Simulation summary

β-lithium iron phosphate / DFT (r2SCAN) / highest spin moment of any atom 3.533 Bohr magnetons [measured: LiFePO4 (olivine, Pnma): ordered moment 3.93 μB (single crystal, for Fe, 10 K, single-crystal neutron diffraction)]
tetragonal La5Cu4Zn in P4/mmm, tetragonal / DFT (PBEsol) / bulk modulus B_0 58 GPa
tetragonal MnPd14Ga in P4/mmm, tetragonal / DFT (r2SCAN) / unit-cell edge length a 5.524 angstrom / unit-cell edge length c 7.776 angstrom
SrPt2ZnIn in I-4m2, Hg substituting for Zn, 1 in 5 / hybrid DFT (HSE06) / energy of substitution 0.48 eV
monoclinic Li2MgZrSe4 in P2/m, monoclinic / DFT (PBEsol) / θ_D^el 310.8 K
tetragonal TiAu2Cu(1 1 0) surface in P4/mmm, tetragonal, film thickness 4.2 Å / BEEF-vdW / electron work function 4.60 eV
tetragonal LaRh2P2 in P4/nmm, tetragonal / DFT (r2SCAN) / unit-cell edge length a 4.199 angstrom / unit-cell edge length c 9.615 angstrom
tetragonal Ag3Cu7(1 0 1) surface in P4/mmm, tetragonal, film thickness 5.6 Å / DFT (r2SCAN) / mean NN distance 2.513 angstrom / vertical distance between the film's topmost and bottommost nuclei 5.175 angstrom / shortest interatomic distance 2.391 angstrom
Mn2HfWO8 in Cmmm, (010) surface, 10.5 Å film / r2SCAN+rVV10 (remark: not the ground state) / γ_surf 0.55 J m-2
tetragonal thorium tetrachloride(1 0 1) surface in I4_1/a, tetragonal, film thickness 11.5 Å / hybrid DFT (HSE06) / electron affinity 3.62 eV
Zr10Ga6C in P-31m, neutral Zr vacancy (site 2 of 3), 34-atom cell / hybrid DFT (HSE06) / DOS near E_F (about ±0.4 eV) 0.559 states/eV per atom
cubic TaMnCo2(1 1 0) surface in Fm-3m, cubic, film thickness 8.3 Å / r2SCAN+rVV10 / electron work function 4.83 eV
MgAgCl3 in R-3 / HISS / calculated band-gap energy 5.34 eV
orthorhombic barium nickel fluoride(0 1 0) surface in Cmc2_1, orthorhombic, film thickness 21.6 Å / DFT (r2SCAN) / VBM depth below vacuum 6.52 eV
triclinic SrCuO4 in P-1, triclinic / LDA+U (remark: doubtful) / conduction-band effective mass 1.52 m_0
orthorhombic ordered In0.5Al0.5As0.375Sb0.625 in Fmm2, orthorhombic / r2SCAN+D3(BJ) / calculated widest DOS gap near the Fermi level E_F 0.704 eV / calculated highest occupied to lowest unoccupied eigenvalue gap 0.704 eV
monoclinic NiAgCu2Al6(0 1 0) surface in Cm, monoclinic, film thickness 4.1 Å / PET-OMat-S (machine-learned potential) / γ_surf 1.08 J m-2
rhombohedral Y4PdZn2Al(10-10) surface in R-3m, rhombohedral, film thickness 7.2 Å / hybrid DFT (HSE06) / DOS near E_F (about ±0.2 eV) 0.683 states/eV per atom
tetragonal Zr2PtSi2 in P4/mbm, tetragonal / DFT (r2SCAN) / formation energy -1.08 eV per atom
rhombohedral W6Ag(10-10) surface in R-3, rhombohedral, film thickness 10.3 Å / vdW-DF-cx / calculated band-gap energy 0.00 eV
tetragonal K2CdGeO4(1 0 0) surface in I-4, tetragonal, film thickness 14.7 Å / DFT (LDA) (remark: doubtful: it includes the strain energy of another functional's geometry) / γ_surf 0.62 J m-2
Ti3Fe5RuSi3 in Imm2 / DFT (PBEsol) (remark: doubtful: the gap is so narrow that the bands may be inverted) / direction-averaged hole mass m_h (harmonic mean) 0.330 m_0
hexagonal WNi3(0001) surface in P6_3/mmc, hexagonal, film thickness 6.3 Å / DFT (r2SCAN) / γ_surf 2.44 J m-2
monoclinic Mn5BeTe6 in Cm, monoclinic / hybrid DFT (HSE06) (remark: not the ground state) / G_VRH 15.39 GPa / Hill-averaged Young's modulus 41.23 GPa / highest spin moment of any atom 4.699 Bohr magnetons / mixing enthalpy with respect to F-43m BeTe and F-43m MnTe 20.06 meV/atom / polycrystalline Poisson's ratio ν (Hill average) 0.340 / polycrystalline longitudinal sound velocity 3.676 km/s